We ran B3LYP on Ba15O48Sn15SrTh [P1] and found that its calculated VBM–CBM gap is 3.03 eV.
When Ag15Al7Cm[BO3(OH)](BO4)7 [P1] is calculated with hybrid DFT (HSE06), the calculated VBM–CBM gap is 2.36 eV.
We ran hybrid DFT (HSE06) on inverse spinel Al2NiO4 [Imma] and found that its calculated VBM–CBM gap is 5.08 eV. Experiment gives Al2NiO4 (spinel, Fd-3m) an optical gap of 3.34 eV (ceramic, 298 K, direct-transition plot, UV-Vis absorption).
We ran DFT (r2SCAN) on AuCaSb [F-43m] and found that its calculated VBM–CBM gap is 0.00 eV.
We ran DD-r2SCANH with spin-orbit coupling on O4WY [P-1] and found that its calculated VBM–CBM gap is 2.75 eV.
When NaLiSiB3 [P63mc] is calculated with hybrid DFT (HSE06), the calculated VBM–CBM gap is 1.95 eV.
When Mn4N5V [P4/nmm] is calculated with hybrid DFT (HSE06), the calculated VBM–CBM gap is 0.00 eV.
When B4O7Sr [C2] is calculated with hybrid DFT (HSE06), the calculated VBM–CBM gap is 9.12 eV. When B4O7Sr (orthorhombic Pmn21) is measured, the optical gap is 10.33 eV (optical absorption edge).
When Ba2Ge2SeSi2Sr [Ima2] is calculated with r2SCAN+rVV10, the calculated VBM–CBM gap is 0.80 eV.
We ran DFT (r2SCAN) on Ge2Hf [Immm] and found that its calculated VBM–CBM gap is 0.00 eV. In experiments on Ge2Hf (Cmcm), the band gap is 0 eV (a metal, no gap).
We ran hybrid DFT (HSE06) on AgIn5Se4Te4 [P-42m] and found that its calculated VBM–CBM gap is 0.72 eV.
We ran hybrid DFT (HSE06) on Ca2Fe2O5 [Ima2] and found that its calculated VBM–CBM gap is 3.22 eV.
We ran GW (G0W0@r2SCAN) on P4Si2Ti [R3m] (start: r²SCAN) and found that its calculated VBM–CBM gap is 0.61 eV.
We ran HSE06+D3 on FHOZn [P-3m1] and found that its calculated VBM–CBM gap is 5.20 eV. In the lab, FHOZn (Pna21) shows an optical gap of 3.25 eV (298 K, indirect transition assumed, UV-Vis Tauc plot).
When M'-O4TaY [P2/c] is calculated with hybrid DFT (HSE06), the calculated VBM–CBM gap is 5.76 eV. In experiments on it, the band gap is 5.1 eV (powder, absorption edge and luminescence excitation).
When Cd2CuMnS4 [I-42m] is calculated with hybrid DFT (HSE06), the calculated VBM–CBM gap is 0.00 eV.
We ran hybrid DFT (HSE06) on Cs2Te2Zn [P42/mcm] and found that its calculated VBM–CBM gap is 2.84 eV.
When Al8Co2HfSb4Zr [I4/mmm] is calculated with DFT (r2SCAN), the calculated VBM–CBM gap is 0.00 eV.
When Li2S2Sr [P-3m1] is calculated with hybrid DFT (HSE06), the calculated VBM–CBM gap is 4.22 eV.
When GeIn4Te4 [P-3m1] is calculated with hybrid DFT (HSE06), the calculated VBM–CBM gap is 0.00 eV.
When ClF2Ga [P-1] is calculated with HSE06+D3, the calculated VBM–CBM gap is 4.57 eV.
When Be3SiPS2Cl3 [Fmm2] is calculated with hybrid DFT (HSE06), the calculated VBM–CBM gap is 4.07 eV.
We ran hybrid DFT (HSE06) on H2O3Sr4 [R-3m] and found that its calculated VBM–CBM gap is 3.31 eV.
When SrGe2 [P-3m1] is calculated with hybrid DFT (HSE06), the calculated VBM–CBM gap is 0.00 eV.